We ran DFT (r2SCAN) on CaF2-type nickel disilicide and found that its intrinsic resistivity at 300 K is 11.6 μΩ cm. When it is measured, the resistivity is 50 μΩ cm. We ran DFT-PBEsol on Na2PdH2 (space group I4/mmm) and found that its intrinsic resistivity at 300 K is 18.3 μΩ cm. We ran DFT (r2SCAN) on bcc wolfram ((001) in-plane biaxial strain of -1%) and found that its intrinsic resistivity at 300 K is 4.9 μΩ cm. In experiments on unstrained W (Im-3m), the resistivity is 5.5 μΩ cm (293 K). We ran DFT-PBEsol on Ti2AlN MAX phase (under 10 GPa) and found that its intrinsic resistivity at 300 K is 14.9 μΩ cm. Measurements on Ti2AlN (211 MAX phase, P63/mmc) at ambient pressure find a resistivity of 34.3 μΩ cm (300 K, sample b, residual resistivity ratio 2.8). We ran DFT-PBEsol on tetragonal HfZrTiN3 (space group I4mm) and found that its intrinsic resistivity at 300 K is 24.2 μΩ cm. When trigonal NbTa2 (space group P-3m1) (keeping the NbMo2 lattice) is calculated with DFT-PBEsol, the intrinsic resistivity at 300 K is 13.5 μΩ cm. We ran DFT-PBEsol on beta-molybdenum diboride (space group R-3m) ((0001) biaxial strain, ε_∥ = +1.5%, ε_⊥ = 0) and found that its intrinsic resistivity at 300 K is 10.4 μΩ cm. When unstrained MoB2 (hexagonal, P6/mmm) is measured, the resistivity is 45 μΩ cm. When WMo3 (space group P4/mmm) is calculated with DFT (r2SCAN), the intrinsic resistivity at 300 K is 6.4 μΩ cm. We ran DFT-PBEsol on hexagonal MoRu3 (space group P-6m2) and found that its intrinsic resistivity at 300 K is 15.9 μΩ cm. We ran DFT-PBEsol on trigonal VNbCB (space group P3m1) and found that its intrinsic resistivity at 300 K is 12.9 μΩ cm. We ran DFT (r2SCAN) on tetragonal iridium(IV) oxide (space group P4_2/mnm) and found that its intrinsic resistivity at 300 K is 8.6 μΩ cm. Measurements on it find a resistivity of 49 μΩ cm (rutile, 300 K). When 3C-metallic silver is calculated with DFT-PBEsol, the intrinsic resistivity at 300 K is 1.6 μΩ cm. Measurements on Ag (Fm-3m) find a resistivity of 1.6 μΩ cm (300 K). We ran DFT (r2SCAN) on gamma-titanium monoaluminide and found that its intrinsic resistivity at 300 K is 17.1 μΩ cm. When TiAl (phase not stated) is measured, the resistivity is 48.5 μΩ cm (fused sample). We ran DFT (r2SCAN) on fluorite-type lanthanum dihydride and found that its intrinsic resistivity at 300 K is 21.7 μΩ cm. In experiments on it, the resistivity is 30 μΩ cm (295 K). We ran DFT-PBEsol on tetragonal zirconium monosulfide (space group P4/nmm) (sheared by +4.5% between the [100] and [001] axes) and found that its intrinsic resistivity at 300 K is 36.8 μΩ cm. When tetragonal NbAgCuAl (space group P4mm) is calculated with DFT-PBEsol, the intrinsic resistivity at 300 K is 10.4 μΩ cm.